Relaxed structures from a DFT study of interstitial Pd in YOF (R-3m)

They can include metastable forms and reference structures, such as a clean host or a free molecule. Learned potentials proposed many of the starting structures, and made any amorphous part.

A periodic cell (F44O44PdY44, charge -2), relaxed in r2SCAN:
133
Lattice="-1.8981 -1.0959 12.5995 -11.3886 2.1917 -6.2998 3.7962 -10.9587 -6.2998" pbc="T T T"
O -7.597 -8.757 -10.328
O -5.715 -7.668 -8.595
O -7.607 -4.4 -8.575
Y -7.596 -8.766 -8.023
Y -3.82 -8.761 -8.05
Y -5.698 -5.482 -8.028
F -1.977 -9.887 -6.96
F -7.58 -6.57 -6.977
F -3.809 -6.597 -6.984
F -9.493 -3.29 -6.994
F 2.141 -10.127 -6.784
F -7.518 -8.794 -5.661
F 0.013 -8.896 -5.63
F -3.806 -8.761 -5.596
F -9.482 -5.47 -5.616
F -5.655 -5.48 -5.626
F -7.6 -2.218 -5.63
F -9.491 1.086 -5.644
F -2.016 -5.437 -5.546
Y -1.892 -9.873 -4.558
Y 1.886 -9.879 -4.553
Y -7.539 -6.556 -4.578
Y -0.009 -6.579 -4.558
Y -9.477 -3.305 -4.601
Y -5.688 -3.276 -4.558
Y -7.578 -0.005 -4.588
Y -3.789 -6.588 -4.535
O -9.305 -7.674 -4.099
O -9.495 -1.067 -4.057
O -5.681 -7.678 -3.988
O -1.885 -7.693 -3.996
O 1.893 -7.675 -4.012
O -7.574 -4.39 -4.016
O -3.84 -4.398 -3.957
O -5.714 -1.111 -4.024
O -9.397 -3.166 -2.381
O -5.658 -9.882 -2.292
O -1.895 -9.868 -2.272
O 1.903 -9.865 -2.267
O -7.585 -6.585 -2.252
O -3.774 -6.592 -2.274
O -0.005 -6.591 -2.261
O -5.708 -3.31 -2.283
O -1.915 -3.298 -2.269
O -11.39 0.025 -2.31
O -7.593 0.008 -2.318
O -3.941 -0.161 -2.233
Y -9.41 -7.966 -1.863
Y -9.464 -1.032 -1.771
Y -1.904 -1.012 -1.821
Y -5.687 -7.673 -1.732
Y -1.882 -7.683 -1.692
Y 1.879 -7.679 -1.697
Y -7.587 -4.405 -1.734
Y -3.794 -4.378 -1.705
Y -0.029 -4.379 -1.719
Y -5.762 -1.168 -1.719
F -7.548 -8.837 -0.697
F -3.806 -8.763 -0.682
F 0.001 -8.782 -0.658
F -5.664 -5.49 -0.686
F -1.907 -5.478 -0.667
F -7.611 -2.204 -0.66
F -9.462 1.09 -0.705
F -3.831 -2.256 -0.638
F 0.009 -2.265 -0.645
F -9.383 -4.951 -0.473
F -0.004 -10.986 0.595
F -9.386 -7.579 0.649
F -1.901 -7.655 0.695
F -5.732 -7.642 0.681
F -3.793 -4.414 0.726
F -0.008 -4.439 0.707
F -9.436 -1.093 0.69
F -5.692 -1.114 0.705
F -7.43 -4.35 0.77
F -1.928 -1.214 0.754
Y -7.616 -8.759 1.721
Y -3.865 -8.744 1.707
Y -9.484 -5.48 1.735
Y -7.573 -2.202 1.75
Y -3.775 -2.214 1.745
Y -0.014 -2.2 1.712
Y -9.489 1.077 1.733
Y -5.682 -5.462 1.771
Y -1.885 -5.529 1.762
Y -11.398 -2.189 1.751
Y 0.01 -8.968 1.933
O -2.076 -9.822 2.22
O -5.749 -9.871 2.265
O -7.585 -6.563 2.322
O -3.799 -6.573 2.318
O 0.022 -6.597 2.342
O -9.48 -3.294 2.293
O -5.656 -3.277 2.35
O -1.89 -3.333 2.326
O -11.342 -0.029 2.258
O -7.57 -0.011 2.302
O -3.797 -0.019 2.316
O -0.003 -10.876 3.219
O -3.882 -8.789 3.967
O -5.703 -5.479 4.038
O -11.377 -2.243 4.007
O -7.587 -2.207 4.018
O -3.785 -2.184 4.04
O -1.925 -5.455 4.056
Y -2.033 -10.042 4.464
Y 0.083 -6.25 4.534
Y -3.807 -6.607 4.585
Y -9.481 -3.321 4.56
Y -5.684 -3.288 4.601
Y -1.915 -3.258 4.584
Y -11.308 -0.09 4.566
Y -7.572 -0.015 4.577
Y -3.796 0.005 4.577
Pd 0.021 -8.668 5.228
F -7.613 -4.399 5.607
F -3.805 -4.379 5.625
F 0.053 -4.247 5.64
F -9.472 -1.154 5.608
F -5.702 -1.113 5.633
F -1.88 -1.105 5.629
F -2.268 -7.747 5.793
F -7.643 -0.013 6.948
F -0.131 -6.475 7.006
F -5.732 -3.331 6.977
F -1.897 -3.33 6.987
Y -3.824 -4.443 8.05
Y -5.601 -1.063 8.105
Y -1.992 -1.105 8.065
O -3.819 -2.334 8.517
O -1.925 -5.494 8.633
O -1.754 -1.352 10.279

A periodic cell (F44O44PdY44, charge -1, atomic moments summing to 1 μB), relaxed in r2SCAN:
133
Lattice="-1.8981 -1.0959 12.5995 -11.3886 2.1917 -6.2998 3.7962 -10.9587 -6.2998" pbc="T T T"
O -7.588 -8.76 -10.298
O -5.701 -7.663 -8.585
O -7.596 -4.387 -8.596
Y -7.593 -8.763 -8.034
Y -3.804 -8.76 -8.033
Y -5.698 -5.477 -8.029
F -1.931 -9.839 -6.965
F -7.608 -6.578 -6.997
F -3.801 -6.577 -6.985
F -9.482 -3.309 -6.985
F -7.574 -8.753 -5.629
F -3.813 -8.791 -5.62
F 0.007 -8.768 -5.611
F -9.502 -5.485 -5.626
F -5.731 -5.504 -5.639
F -1.866 -5.505 -5.633
F -7.63 -2.205 -5.635
F -9.504 1.122 -5.614
Y -5.693 -9.869 -4.564
Y -1.899 -9.87 -4.564
Y 1.902 -9.861 -4.561
Y -7.592 -6.572 -4.565
Y -3.798 -6.623 -4.575
Y 0.005 -6.578 -4.564
Y -9.495 -3.289 -4.565
Y -5.722 -3.299 -4.581
Y -7.634 0.026 -4.572
O -3.799 -4.532 -4.075
O -5.825 -1.021 -4.072
O -5.709 -7.689 -4.004
O -1.885 -7.69 -4.012
O 1.905 -7.675 -4.01
O -7.627 -4.4 -4.019
O -9.516 -1.098 -4.008
Pd -3.776 -2.216 -3.063
O -5.69 -9.867 -2.284
O -1.897 -9.869 -2.294
O 1.896 -9.864 -2.291
O -7.592 -6.586 -2.288
O -3.795 -6.631 -2.282
O 0.007 -6.595 -2.296
O -9.507 -3.284 -2.292
O -11.396 0.006 -2.288
O -7.641 0.025 -2.278
O -5.812 -3.357 -2.223
O -1.782 -3.354 -2.222
O -3.792 0.137 -2.217
Y -9.484 -7.662 -1.733
Y -5.699 -7.683 -1.731
Y -1.891 -7.685 -1.735
Y 1.899 -7.677 -1.735
Y -3.798 -4.466 -1.697
Y -7.629 -4.402 -1.726
Y 0.034 -4.405 -1.73
Y -9.504 -1.095 -1.733
Y -5.748 -1.064 -1.707
Y -1.834 -1.054 -1.702
F -7.578 -8.757 -0.669
F -3.795 -8.77 -0.681
F 0 -8.761 -0.695
F -9.505 -5.488 -0.668
F -5.696 -5.524 -0.66
F -1.893 -5.525 -0.668
F -7.635 -2.175 -0.663
F 0.039 -2.174 -0.664
F -9.51 1.099 -0.681
F -3.807 -2.19 -0.503
F 0.004 -10.918 0.664
F -9.474 -7.664 0.702
F -5.692 -7.676 0.699
F -1.899 -7.674 0.688
F -7.597 -4.389 0.69
F -3.792 -4.424 0.708
F -0.003 -4.385 0.684
F -9.498 -1.092 0.691
F -5.733 -1.074 0.709
F -1.867 -1.075 0.708
Y -7.594 -8.757 1.74
Y -3.797 -8.765 1.739
Y 0 -8.765 1.736
Y -9.489 -5.479 1.739
Y -5.693 -5.484 1.738
Y -1.896 -5.483 1.737
Y -11.381 -2.193 1.736
Y -7.597 -2.19 1.735
Y -0.006 -2.188 1.738
Y -3.796 -2.191 1.755
O -5.704 -9.841 2.3
O -1.899 -9.827 2.288
O 1.903 -9.844 2.291
O -7.59 -6.571 2.297
O -3.795 -6.575 2.3
O -0.003 -6.573 2.289
O -9.485 -3.292 2.292
O -5.696 -3.289 2.276
O -1.898 -3.287 2.295
O -11.37 -0.004 2.293
O -7.6 -0.001 2.302
O -3.794 0 2.295
O -3.808 -8.752 4.017
O 0.015 -8.75 4.008
O -5.694 -5.481 4.012
O -1.891 -5.479 4.006
O -11.368 -2.19 4.01
O -7.593 -2.193 4.01
O -3.794 -2.191 4.034
Y -1.895 -9.819 4.574
Y -3.794 -6.571 4.57
Y 0 -6.57 4.566
Y -9.486 -3.291 4.568
Y -5.696 -3.288 4.553
Y -1.895 -3.29 4.571
Y -11.377 0.001 4.566
Y -7.591 0 4.573
Y -3.797 0.002 4.573
F 0.043 -10.93 5.642
F -1.88 -7.651 5.622
F -7.617 -4.398 5.598
F -3.765 -4.403 5.599
F 0.008 -4.388 5.611
F -9.493 -1.094 5.616
F -5.699 -1.066 5.603
F -1.889 -1.087 5.612
F -5.688 -3.29 6.829
F 0.017 -6.577 6.985
F -1.857 -3.301 6.963
F -7.601 0.038 6.972
Y -3.763 -4.4 8.009
Y -5.696 -1.07 8.025
Y -1.856 -1.069 8.024
O -3.664 -2.116 8.527
O -1.861 -5.498 8.58
O -1.849 -1.067 10.321

A periodic cell (F22O22PdY22, charge -2), relaxed in r2SCAN with forces of up to 0.11 eV/Å left:
67
Lattice="7.5924 -6.5752 0 -7.5924 -2.1917 6.2998 -1.8981 -7.6711 -6.2998" pbc="T T T"
F 0.121 -8.787 -5.619
F 1.849 -12.1 -5.442
Y 4.001 -13.171 -4.625
Y 1.886 -9.936 -4.592
Y -1.971 -9.768 -4.646
O -0.123 -10.947 -4.062
O 3.842 -10.953 -4.022
O 1.94 -7.713 -3.982
O -1.787 -7.68 -3.841
O 1.832 -9.97 -2.42
O -1.938 -9.877 -2.276
O 5.693 -9.906 -2.275
O -3.805 -6.636 -2.326
O -0.033 -13.103 -2.234
O -5.682 -9.983 -2.167
O 0.073 -6.64 -2.228
Y -0.045 -10.96 -1.784
Y 3.77 -11.032 -1.773
Y -3.77 -11.005 -1.723
Y 1.953 -7.767 -1.707
Y -5.708 -7.703 -1.722
Y -1.896 -7.708 -1.683
Y 0.042 -4.473 -1.723
F -5.665 -12.197 -0.661
F -1.944 -12.084 -0.655
F 1.953 -12.107 -0.679
F -0.014 -8.866 -0.712
F -7.54 -8.749 -0.691
F -1.926 -5.525 -0.742
F 1.96 -5.465 -0.713
F 0.103 -2.406 -0.728
F -3.783 -8.755 -0.642
F 3.135 -9.301 -0.464
F 7.313 -6.775 0.057
Pd 4.482 -7.147 0.202
F 0.031 -11.068 0.645
F 1.668 -7.591 0.641
F -0.038 -4.512 0.645
F -3.815 -10.982 0.675
F -5.684 -7.717 0.733
F -1.848 -7.673 0.692
F -1.739 -14.201 0.78
F -3.737 -4.588 0.825
Y -1.861 -12.087 1.744
Y 0.04 -8.784 1.687
Y -1.865 -5.512 1.745
Y -7.541 -8.825 1.771
Y -3.763 -8.84 1.764
Y -5.667 -5.553 1.752
Y 1.873 -5.507 1.769
Y -3.817 -2.378 1.846
O -1.841 -9.904 2.2
O 1.842 -9.966 2.306
O -3.771 -6.693 2.333
O -7.552 -6.624 2.349
O -0.009 -6.591 2.345
O -1.854 -3.297 2.287
O 3.539 -6.729 2.47
O 0.116 -8.736 3.884
O -1.893 -5.44 3.922
O -3.713 -8.871 4.015
O -5.641 -5.521 4
Y -1.615 -9.944 4.508
Y -3.761 -6.627 4.561
Y 0.034 -6.597 4.581
Y -5.691 -3.324 4.608
F -1.855 -7.11 5.706

A periodic cell (F22O22PdY22, charge -2), relaxed in r2SCAN with forces of up to 0.12 eV/Å left:
67
Lattice="7.5924 -6.5752 0 -7.5924 -2.1917 6.2998 -1.8981 -7.6711 -6.2998" pbc="T T T"
Y -1.83 -9.882 -4.589
Y 1.832 -9.863 -4.582
Y 3.721 -13.176 -4.505
O 3.712 -10.953 -3.974
O -1.922 -7.691 -3.993
O 0.009 -10.997 -3.863
O 1.897 -7.592 -3.942
O -0.01 -13.174 -2.407
O -1.865 -9.853 -2.315
O 1.864 -9.801 -2.281
O 5.607 -9.846 -2.304
O -3.822 -6.587 -2.256
O -0.059 -6.526 -2.197
Y -3.763 -10.967 -1.785
Y -0.004 -10.986 -1.693
Y 3.748 -10.94 -1.738
Y -1.935 -7.688 -1.713
Y 1.865 -7.639 -1.739
Y 5.664 -7.64 -1.738
Y -0.014 -4.341 -1.675
Y -5.79 -7.687 -1.64
F -0.188 -2.181 -0.802
F -5.403 -12.186 -0.738
F -1.93 -12.007 -0.668
F 1.883 -11.933 -0.737
F -3.715 -8.858 -0.727
F -0.027 -8.751 -0.665
F 3.786 -8.755 -0.688
F 1.909 -5.477 -0.685
F -1.926 -5.434 -0.663
F 0.024 -13.684 -0.06
Pd -6.507 -9.768 0.062
F 1.872 -2.387 0.248
F -5.193 -7.375 0.602
F -0.048 -10.925 0.708
F -1.917 -7.654 0.674
F 1.908 -7.674 0.666
F 5.683 -7.666 0.702
F -3.79 -4.397 0.697
F 0.024 -4.387 0.687
F 3.789 -4.421 0.726
F -2.116 -14.233 0.801
F -3.773 -10.933 0.775
Y 3.816 -8.78 1.716
Y 0.01 -8.748 1.728
Y -5.69 -5.481 1.716
Y 1.91 -5.481 1.719
Y -1.942 -12.009 1.756
Y -3.802 -8.739 1.762
Y -7.816 -8.535 1.841
Y -1.855 -5.499 1.754
O 1.883 -9.876 2.204
O -1.83 -3.302 2.245
O -1.891 -9.821 2.312
O 0.028 -6.598 2.257
O 3.773 -6.609 2.294
O -3.702 -6.534 2.386
O -7.622 -6.414 2.424
O -3.739 -2.269 3.886
O -3.804 -8.759 4.028
O 0.014 -8.736 4
O -5.658 -5.57 3.965
O -1.756 -5.512 3.991
Y -5.779 -3.406 4.478
Y -3.741 -6.566 4.58
Y 0.097 -6.568 4.64
F -1.911 -7.692 5.627

A periodic cell (F22O22PdY22, charge -2), relaxed in r2SCAN with forces of up to 0.18 eV/Å left:
67
Lattice="7.5924 -6.5752 0 -7.5924 -2.1917 6.2998 -1.8981 -7.6711 -6.2998" pbc="T T T"
F 0.021 -8.946 -5.481
Y 3.809 -13.136 -4.646
Y -1.925 -9.921 -4.545
Y 1.895 -9.873 -4.537
Y -0.084 -6.768 -4.422
O -0.007 -11.052 -3.961
O 3.749 -10.927 -3.966
O -2.007 -7.771 -3.987
O 1.882 -7.681 -3.972
O -3.697 -6.494 -2.47
O 0.043 -13.256 -2.269
O -5.741 -9.862 -2.308
O -1.896 -9.896 -2.308
O 1.864 -9.813 -2.33
O 5.631 -9.802 -2.257
O -0.059 -6.628 -2.17
Y -5.424 -7.695 -1.839
Y 5.612 -7.643 -1.798
Y -3.812 -11.037 -1.744
Y -0.009 -10.99 -1.733
Y 3.78 -10.96 -1.72
Y -1.972 -7.672 -1.658
Y 1.874 -7.681 -1.717
Y -0.049 -4.362 -1.708
F -3.736 -9.002 -0.767
F -5.737 -12.046 -0.732
F -1.897 -12.046 -0.732
F 1.897 -11.728 -0.723
F -0.02 -8.854 -0.688
F 3.722 -8.759 -0.675
F -1.875 -5.39 -0.673
F -0.009 -2.196 -0.68
F 1.869 -5.462 -0.642
F -8.409 -9.275 -0.403
F -3.9 -6.817 -0.038
Pd -6.818 -7.268 0.25
F 5.676 -7.748 0.641
F -2.11 -14.112 0.7
F -3.869 -11.042 0.656
F -1.78 -7.677 0.699
F 1.839 -7.685 0.682
F -0.018 -4.393 0.728
F 3.806 -4.348 0.676
F -0.068 -10.962 0.757
F -3.779 -4.319 0.755
Y -3.965 -8.632 1.607
Y -0.057 -8.8 1.71
Y 3.775 -8.778 1.728
Y -1.943 -5.525 1.734
Y -1.954 -12.036 1.765
Y -5.656 -5.467 1.762
Y 1.881 -5.523 1.767
O -2.045 -9.83 2.23
O 3.815 -6.578 2.172
O 1.876 -9.832 2.297
O -0.013 -6.572 2.311
O -1.926 -3.33 2.319
O -7.735 -6.567 2.44
O -3.806 -6.545 2.432
O -0.101 -8.829 3.876
O -3.872 -8.747 4.018
O -5.733 -5.475 4.042
O -1.896 -5.536 4.041
Y -3.838 -6.583 4.61
Y 0.001 -6.634 4.58
Y -5.756 -3.295 4.564
F -1.933 -7.725 5.587

A periodic cell (F22O22PdY22, charge +4), relaxed in HSE06:
67
Lattice="7.5924 -6.5752 0 -7.5924 -2.1917 6.2998 -1.8981 -7.6711 -6.2998" pbc="T T T"
F 0.017 -8.713 -5.604
Y 1.785 -9.925 -4.807
Y 3.776 -13.188 -4.532
Y -1.894 -9.873 -4.536
O 0.051 -10.925 -3.972
O 3.793 -10.618 -4.001
O 2.19 -7.838 -4.007
O -1.884 -7.649 -3.99
Pd 3.796 -8.767 -3.153
O -0.001 -13.139 -2.315
O -5.709 -9.865 -2.259
O -1.888 -9.864 -2.301
O 2.198 -9.696 -2.298
O 5.4 -9.695 -2.299
O 3.8 -6.916 -2.306
O 0.067 -6.583 -2.329
O -3.8 -6.513 -2.327
Y -0.031 -10.977 -1.76
Y -3.799 -10.948 -1.795
Y -5.736 -7.681 -1.767
Y -1.883 -7.681 -1.781
Y 0.066 -4.404 -1.727
Y 3.797 -11.094 -1.49
Y 1.799 -7.61 -1.503
Y 5.808 -7.609 -1.498
F -1.814 -12.087 -0.754
F -3.793 -8.648 -0.764
F 1.844 -12.002 -0.684
F 0.043 -8.822 -0.733
F -7.657 -8.746 -0.693
F 1.986 -5.469 -0.721
F -1.837 -5.45 -0.722
F -0.019 -2.25 -0.702
F 3.804 -8.762 -0.438
F -3.8 -10.957 0.434
F -1.983 -14.257 0.716
F -0.039 -10.905 0.732
F -5.752 -7.699 0.719
F -1.842 -7.724 0.68
F 0.068 -4.405 0.691
F 3.866 -4.383 0.727
F 1.816 -7.638 0.752
F 5.777 -7.6 0.758
F -3.797 -4.5 0.759
Y -1.795 -12.117 1.501
Y -3.796 -8.632 1.487
Y -7.653 -8.749 1.726
Y 3.801 -8.777 1.792
Y 0.033 -8.749 1.757
Y -5.706 -5.469 1.778
Y -1.854 -5.47 1.764
Y 1.903 -5.48 1.774
O -2.195 -10.03 2.294
O 1.89 -9.861 2.298
O -7.656 -6.569 2.328
O -3.789 -6.636 2.323
O 0.003 -6.587 2.312
O 3.803 -6.586 2.3
O -1.881 -3.285 2.256
O -0.048 -8.801 3.97
O -5.704 -5.5 3.987
O -1.902 -5.468 3.996
Y -0.002 -6.575 4.523
Y -3.773 -6.537 4.528
Y -5.696 -3.277 4.532
F -3.874 -4.453 5.539
F -1.967 -7.671 5.568

A periodic cell (F22O22PdY22, charge +3, net moment 1 μB), relaxed in HSE06:
67
Lattice="7.5924 -6.5752 0 -7.5924 -2.1917 6.2998 -1.8981 -7.6711 -6.2998" pbc="T T T"
F 1.972 -12.03 -5.565
F -0.014 -8.749 -5.635
Y 1.786 -9.875 -4.766
Y 3.787 -13.172 -4.541
Y -1.899 -9.869 -4.538
O 1.953 -7.696 -4.061
O 0.044 -10.924 -3.975
O 3.818 -10.65 -3.976
O -1.884 -7.66 -3.989
Pd 3.797 -8.767 -3.152
O -0.006 -13.135 -2.313
O -5.701 -9.858 -2.269
O -1.892 -9.874 -2.297
O 2.154 -9.686 -2.325
O 3.777 -6.884 -2.327
O 0.004 -6.553 -2.291
O -3.8 -6.515 -2.333
O 5.642 -9.838 -2.243
Y -3.798 -10.953 -1.781
Y -0.018 -10.968 -1.759
Y -5.727 -7.669 -1.769
Y -1.898 -7.681 -1.771
Y 0.01 -4.369 -1.738
Y 1.767 -7.587 -1.571
Y 3.841 -11.066 -1.53
Y 5.809 -7.659 -1.537
F -3.792 -8.661 -0.757
F -1.827 -12.076 -0.72
F 1.863 -11.967 -0.717
F 0.027 -8.814 -0.734
F -7.642 -8.747 -0.693
F -1.877 -5.522 -0.653
F 1.988 -5.464 -0.707
F 0.017 -2.21 -0.668
F 3.855 -8.799 -0.477
F -3.853 -10.925 0.473
F -5.713 -7.628 0.649
F -1.985 -14.261 0.704
F -0.024 -10.912 0.73
F -1.861 -7.759 0.713
F 1.829 -7.649 0.716
F 0.052 -4.403 0.69
F 5.765 -7.605 0.75
F -3.798 -4.489 0.753
Y -3.838 -8.66 1.526
Y -1.765 -12.139 1.568
Y -7.6 -8.782 1.735
Y 0.02 -8.757 1.755
Y 3.8 -8.773 1.777
Y -5.692 -5.469 1.768
Y -1.863 -5.481 1.766
Y 1.902 -5.477 1.762
O -2.151 -10.039 2.321
O 1.895 -9.851 2.294
O -7.594 -6.597 2.287
O -3.79 -6.635 2.329
O 0.008 -6.59 2.309
O 3.8 -6.578 2.289
O -1.889 -3.292 2.265
O -0.041 -8.801 3.972
O -5.706 -5.491 3.986
O -1.9 -5.476 4.007
Y -3.784 -6.554 4.537
Y -0.002 -6.578 4.534
Y -5.691 -3.281 4.534
F -3.865 -4.449 5.546
F -1.969 -7.696 5.561

A periodic cell (F22O22PdY22, charge +2), relaxed in HSE06:
67
Lattice="7.5924 -6.5752 0 -7.5924 -2.1917 6.2998 -1.8981 -7.6711 -6.2998" pbc="T T T"
F 1.984 -11.995 -5.553
F -0.036 -8.756 -5.645
Y 1.796 -9.793 -4.722
Y 3.785 -13.145 -4.538
Y -1.898 -9.858 -4.53
O 0.048 -10.912 -3.97
O -1.91 -7.661 -3.978
O 3.855 -10.662 -3.944
Pd 3.805 -8.757 -3.142
O -0.001 -13.122 -2.301
O -1.888 -9.873 -2.288
O -5.686 -9.839 -2.266
O 2.123 -9.658 -2.348
O 3.756 -6.851 -2.34
O -3.798 -6.503 -2.328
O -0.047 -6.536 -2.261
O 5.83 -9.947 -2.18
Y -3.787 -10.948 -1.761
Y -1.912 -7.673 -1.75
Y -5.708 -7.645 -1.76
Y 0.001 -10.95 -1.749
Y 0.067 -4.376 -1.709
Y 3.908 -11.022 -1.559
Y 5.816 -7.721 -1.565
Y 1.745 -7.568 -1.644
F -1.827 -12.053 -0.678
F 1.888 -11.914 -0.737
F 0.02 -8.802 -0.728
F -7.631 -8.731 -0.689
F -3.785 -8.662 -0.749
F 2.012 -5.464 -0.685
F -1.905 -5.577 -0.585
F 0.055 -2.185 -0.641
F 3.916 -8.826 -0.485
F -3.895 -10.879 0.5
F -5.667 -7.555 0.598
F -1.993 -14.242 0.702
F 0 -10.905 0.743
F 1.846 -7.654 0.692
F 0.058 -4.401 0.704
F -1.868 -7.793 0.752
F 5.762 -7.607 0.754
F -3.787 -4.469 0.762
Y -3.888 -8.686 1.573
Y -1.725 -12.139 1.66
Y -7.639 -8.756 1.723
Y 0.02 -8.758 1.763
Y 3.809 -8.76 1.776
Y -5.66 -5.46 1.764
Y -1.865 -5.487 1.774
Y 1.912 -5.463 1.767
O -5.81 -9.761 2.194
O 1.91 -9.835 2.301
O -7.525 -6.596 2.275
O -3.774 -6.629 2.342
O 0.021 -6.585 2.316
O 3.801 -6.561 2.288
O -1.886 -3.293 2.281
O -2.104 -10.049 2.365
O -0.026 -8.797 3.983
O -5.661 -5.472 3.992
O -1.883 -5.475 4.026
Y 0.006 -6.574 4.548
Y -5.675 -3.276 4.544
Y -3.765 -6.564 4.552
F -1.957 -7.715 5.564
F -3.844 -4.43 5.561

A periodic cell (F22O22PdY22, charge +1, net moment 1 μB), relaxed in HSE06:
67
Lattice="7.5924 -6.5752 0 -7.5924 -2.1917 6.2998 -1.8981 -7.6711 -6.2998" pbc="T T T"
F 0.005 -8.62 -5.643
Y 3.79 -13.146 -4.546
Y -2.001 -9.804 -4.526
Y 1.993 -9.807 -4.523
O -0.006 -10.953 -4.172
O 3.807 -10.945 -3.992
O -1.921 -7.665 -3.99
O 1.915 -7.665 -3.981
O 0.001 -13.106 -2.309
O -1.882 -9.875 -2.307
O 1.87 -9.886 -2.303
O 5.679 -9.881 -2.31
O -5.7 -9.846 -2.305
O -3.814 -6.573 -2.3
O -0.021 -6.586 -2.322
Y 5.696 -7.68 -1.756
Y -0.099 -4.443 -1.78
Y -3.798 -10.96 -1.74
Y -0.009 -10.954 -1.739
Y 3.788 -10.967 -1.733
Y -5.686 -7.661 -1.735
Y -1.91 -7.674 -1.737
Y 1.894 -7.679 -1.739
F -1.914 -12.056 -0.695
F 1.899 -12.058 -0.651
F -5.573 -11.993 -0.661
F -3.787 -8.776 -0.704
F -0.008 -8.752 -0.697
F 3.781 -8.774 -0.71
F -7.596 -8.7 -0.736
F 1.89 -5.631 -0.658
F -1.941 -5.513 -0.728
F -0.115 -2.122 -0.661
Pd 1.896 -3.29 -0.001
F -0.005 -10.96 0.647
F -1.888 -14.243 0.707
F -3.758 -10.931 0.725
F -5.691 -7.69 0.694
F -1.912 -7.667 0.701
F 1.898 -7.743 0.734
F 5.637 -7.652 0.723
F 3.909 -4.454 0.656
F -3.785 -4.385 0.693
F -0.128 -4.446 0.657
Y -1.894 -12.05 1.731
Y -7.593 -8.764 1.736
Y -3.788 -8.769 1.734
Y -0.013 -8.781 1.732
Y 3.789 -8.777 1.739
Y -5.691 -5.488 1.735
Y -1.901 -5.483 1.737
Y 1.895 -5.594 1.778
O -1.885 -9.87 2.297
O 1.893 -9.912 2.307
O -7.569 -6.556 2.3
O -3.817 -6.567 2.304
O 0.001 -6.595 2.302
O 3.781 -6.589 2.318
O -1.916 -3.282 2.317
O -3.778 -8.777 3.987
O 0.011 -8.756 3.978
O -1.885 -5.491 3.981
O -5.692 -5.491 4.17
Y -3.698 -6.639 4.523
Y -5.695 -3.177 4.52
Y 0.002 -6.57 4.558
F -1.845 -7.697 5.574

A periodic cell (F22O22PdY22), relaxed in HSE06 with forces of up to 0.16 eV/Å left:
67
Lattice="7.5924 -6.5752 0 -7.5924 -2.1917 6.2998 -1.8981 -7.6711 -6.2998" pbc="T T T"
F 0.007 -8.535 -5.62
Y -1.965 -9.825 -4.569
Y 1.965 -9.831 -4.571
Y 3.798 -13.156 -4.541
O -0.004 -10.953 -4.119
O 3.81 -10.945 -3.994
O -1.916 -7.671 -3.991
O 1.918 -7.67 -3.986
O -0.005 -13.108 -2.323
O -1.877 -9.866 -2.316
O 1.877 -9.894 -2.317
O 5.677 -9.88 -2.306
O -5.702 -9.839 -2.3
O -3.82 -6.582 -2.305
O -0.024 -6.581 -2.317
Y -3.782 -10.951 -1.755
Y -0.007 -10.959 -1.766
Y 1.895 -7.695 -1.757
Y 5.69 -7.668 -1.762
Y 3.788 -10.969 -1.746
Y -5.706 -7.658 -1.745
Y -1.906 -7.675 -1.745
Y -0.07 -4.42 -1.732
F -1.908 -12.053 -0.698
F 1.895 -12.058 -0.661
F -5.499 -11.948 -0.689
F -3.788 -8.772 -0.703
F -0.004 -8.758 -0.702
F 3.779 -8.777 -0.712
F -7.598 -8.68 -0.745
F 1.89 -5.716 -0.682
F -1.963 -5.524 -0.743
F -0.19 -2.076 -0.683
Pd 1.895 -3.291 0.002
F -1.885 -14.24 0.708
F -0.001 -10.959 0.659
F -3.737 -10.921 0.739
F 1.898 -7.764 0.742
F -5.695 -7.685 0.698
F -1.911 -7.671 0.701
F 5.619 -7.643 0.741
F -0.209 -4.488 0.681
F 3.99 -4.495 0.675
F -3.79 -4.389 0.695
Y -1.894 -12.051 1.742
Y -3.792 -8.766 1.743
Y 0.006 -8.783 1.742
Y 1.889 -5.556 1.733
Y 3.783 -8.775 1.754
Y -7.593 -8.746 1.753
Y -5.693 -5.486 1.763
Y -1.917 -5.492 1.753
O -1.879 -9.863 2.302
O 1.899 -9.912 2.32
O -3.822 -6.576 2.313
O 0.003 -6.6 2.295
O 3.767 -6.587 2.317
O -7.577 -6.548 2.314
O -1.917 -3.275 2.317
O -3.781 -8.772 3.988
O 0.026 -8.757 3.976
O -1.886 -5.497 3.983
O -5.694 -5.491 4.12
Y 0.008 -6.572 4.543
Y -3.736 -6.619 4.566
Y -5.69 -3.217 4.565
F -1.826 -7.707 5.557
